formula  symmetry  system  method  remark  result  expt.
cubic InP  No. 216  -  r2SCAN meta-GGA  -  mean atomic volume 25.8 Å³ per atom  volume = 25.03 Å³/atom (diffraction)
Nb2TaCN2  I4mm  (110) surface, 6.6 Å film  DFT-LDA  doubtful: it includes the strain energy of another functional's geometry  specific surface energy 1.81 J/m^2  -
IrSbTe  Pca21  (100) surface, 9.6 Å film  DFT (PBE)  doubtful: it includes the strain energy of another functional's geometry  specific surface energy 0.96 J/m^2  -
VSe2  -  sheet  DFT (PBE)  doubtful: the average over energy may be far from the value at the Fermi level itself, and can even change the other way  degree of spin polarisation around E_F 7.57 %  -